According to r2SCAN, NbMnB4 (Pbam) has a cell volume per atom of 8.5 A^3/atom.

According to PBE, Mg2BaSi2 (I4/mmm) has a cell volume per atom of 24.0 A^3/atom. Measurements on Mg2BaSi2 (I4/mmm) find a volume of 23.98 Å³/atom (diffraction).